First-principles data

Within r2SCAN, AgAuCdSiS₄ [I4̄] is found to have a hole effective mass m_h* harmonically averaged over directions of 0.854 m0.
Within r2SCAN, HfZr4C4P [I4/mmm] is found to have an E_form of -1.1 eV atom⁻¹.
ordered GaP₀.₈Sb₀.₂ [R3m] was studied in PET-OMat-S (machine-learned potential), where its compression modulus equals 65 GPa.
Within rev-vdW-DF2, YPd₂Tl₃ [P6/mmm] is found to have a volume per atom of 23 Å³ per atom.
Within LDA, Hf₆MoSi [Pm3̄] is found to have a volume per atom of 19 Å³ per atom.
CaAuF5 [P-1] was studied in PBEsol (remark: doubtful), where its m_e* equals 3.70 m0.
Within PET-OMat-S (machine-learned potential), Ti₅Pt₄NiGe₅ [R3m] is found to have a G_VRH of 59.91 GPa, an E_VRH of 158.7 GPa, a C11 of 239.2 GPa, a C12 of 112.9 GPa, a C13 of 98.54 GPa and a C33 of 259.0 GPa.
Within TM, MoSeTe [P3̄m1] is found to have a calculated band gap E_g of 0.5 eV.
TiMo₃Se₆Te₂ [Imm2] was studied in LDA, where its calculated band gap E_g equals 0.0 eV.
Within r2SCAN, a 2D slab of MoReSe₄ (+1% uniaxial strain along the shortest lattice vector) is found to have a lattice parameter a of 3.294 angstrom, a unit-cell edge length b of 5.788 angstrom, a mean nearest-neighbour (NN) spacing of 2.510 angstrom, a thickness d from the bottommost to the topmost atom of 3.479 angstrom, a d_min(Se–first shell) of 2.487 angstrom and a longest Se–X distance (X = first-shell neighbor) of 2.593 angstrom.
Cu7AuIn [Imm2] was studied in PBEsol, where its volume per atom equals 13 Å³ per atom.
Within SCAN+rVV10, In₃B₃N₄As₂ [Amm2] is found to have a volume per atom of 17 Å³ per atom.
Cd₆TiO₈ [Fm3̄m] was studied in B1WC, where its calculated lowest direct band-gap energy E_dir equals 1.439 eV.
Mn₂CoPt [Cmmm] (same cell size and shape as Mn₂CoNi) was studied in PBEsol (remark: doubtful), where its net magnetization equals 0.2 Bohr magnetons per atom.
Pt₂S₃ [R3̄m] (pressurized to 1.5 GPa) was studied in r2SCAN+D3(BJ), where its volume per atom equals 17 Å³ per atom.
Within SCAN, SrTaNO₂ [P4mm] is found to have a calculated lowest direct band-gap energy E_dir of 1.981 eV. In the lab, SrTaNO2 (alloy, I4/mcm) shows a band gap of 2.2 eV.
Within rVV10, Sr₂N [R3̄m] (remark: without LO-TO splitting) is found to have a highest Γ-point phonon frequency of 349 cm-1.
Within WC, Ti2Al [Cmcm] is found to have an average DOS within approximately ±0.2 eV of the Fermi level of 0.944 states/eV per atom.
L21 MnCo₂Ge ((111) plane strained biaxially by -2%) was studied in PBEsol, where its calculated band gap E_g equals 0.0 eV. Experiment gives unstrained MnCo2Ge (L21 Heusler, Fm-3m) a band gap of 0 eV (metallic, no gap).
Ca₄SbS₂Cl [I4/mmm] was studied in PBEsol, where its hole effective mass m_h* harmonically averaged over directions equals 0.381 m0, its G_VRH equals 30.70 GPa, its E_VRH equals 75.67 GPa, its C11 equals 111.5 GPa and its C12 equals 17.24 GPa.
VMo₈ [I4/mmm] ((001) plane strained biaxially by +0.8%) was studied in HSE06, where its average DOS within approximately ±0.2 eV of the Fermi level equals 0.421 states/eV per atom.
Mn₃Fe₂Co₂ [Fmmm] (uniaxial ε_[001] = +2.4%, ε_⊥ = 0) was studied in r2SCAN, where its net magnetization equals 2.9 Bohr magnetons per atom.
Within PBEsol, Rb2LiScH6 [Fm-3m] (remark: doubtful) is found to have a hole effective mass m_h* harmonically averaged over directions of 1.844 m0.
Th4N2Bi2SO [C222] was studied in v2-sregTM, where its energy at which optical absorption first reaches 10 per micrometre equals 0.853 eV, its R(589 nm) equals 41.66 %, its n(589 nm) equals 4.126, its extinction coefficient k at 589 nm equals 1.419, its n(193 nm) equals 1.537 and its extinction coefficient k at 193 nm equals 1.660.
Nb₂InC MAX phase [P6₃/mmc] was studied in PET-OMat-S (machine-learned potential), where its volume per atom equals 16 Å³ per atom.
Cr₃Co [Pm3̄n] (same cell size and shape as Cr₃Pd) was studied in MS-PBEl, where its net magnetization equals 0.6 Bohr magnetons per atom.
MgPb₂Zn₃Te₆ [Pmm2] (same cell size and shape as MgCd₂Zn₃Te₆) was studied in HSE06, where its calculated lowest direct band-gap energy E_dir equals 1.434 eV.
InMgTiCl6 [P312] was studied in PBEsol (remark: doubtful), where its c equals 6.714 angstrom.
Within HSE06, Ti₅Ni₃ [Im3̄m] (remark: without LO-TO splitting) is found to have a highest Γ-point phonon frequency of 234 cm-1.
CaPd₂SiP [I4mm] (ε_[100] = -1%, uniaxial) was studied in r2SCAN, where its calculated band gap E_g equals 0.0 eV.
NaHf2N3 [P-3m1] was studied in HSE06, where its volume per atom equals 12 Å³ per atom.
Sr₂Mn₄GaSi₃ [Amm2] was studied in BEEF-vdW, where its net magnetization equals 0.8 Bohr magnetons per atom.